Computed values

## CoSnO3 (R-3), -1% uniaxial strain along [0001]
HSE06 results
average volume per atom: 11 A^3/atom

## ScBiS3 (R3c), +1% biaxial strain in the (0001) plane
r²SCAN results
average volume per atom: 24 A^3/atom

## In6GaP2Sb5 (R3m), at 6 GPa
PBEsol results
average volume per atom: 28 A^3/atom

## TiNbW2C3 (Cm)
mBEEF results
average volume per atom: 11 A^3/atom

## NaLuTe2 (P63/mmc)
r²SCAN results
average volume per atom: 31 A^3/atom

## W2Co2NiRh (C2)
r²SCAN results
average volume per atom: 13 A^3/atom

## SbCr2AlO6 (R3)
HSE06 results
average volume per atom: 10 A^3/atom

## Sc2AgLi (Cmcm)
r²SCAN results
average volume per atom: 20 A^3/atom

## gamma-Y2Si2O7
r²SCAN results
average volume per atom: 13 A^3/atom
lab value: Y2Si2O7 (C2/m): volume 12.91 Å³/atom (100 K, diffraction)

## GaS (R-3m), at 4 GPa
HSE06+D3 results
average volume per atom: 20 A^3/atom
lab value: GaS (P63/mmc) at ambient pressure: volume 21.57 Å³/atom (diffraction)

## YGa2AlN4 (I-4)
r²SCAN results
average volume per atom: 13 A^3/atom

## Ni7Cu2 (P-31m)
MEAM (force field) results
average volume per atom: 11 A^3/atom

## Co2PtNi2Al5 (I4mm)
r²SCAN results
average volume per atom: 12 A^3/atom

## C3Si (Pmma)
r²SCAN results
average volume per atom: 8 A^3/atom

## Mg4Cd4S7Se (P3m1)
PET-OMat-S+D3(BJ) (machine-learned potential) results
average volume per atom: 24 A^3/atom

## HfRh4In2Si (P4/mmm), +2% biaxial strain in the (001) plane
PBEsol results
average volume per atom: 16 A^3/atom